As measured, AgAlO2 (P63/mmc) has a volume of 11.09 Å³/atom (diffraction). Calculations on α-AgAlO2 with LAK yield a cell volume per atom of 11.4 Å³ per atom.
With PBEsol, we obtain for tetragonal Ga4AlP5 (I-4) (remark: doubtful) an electron band mass of 0.34 mₑ.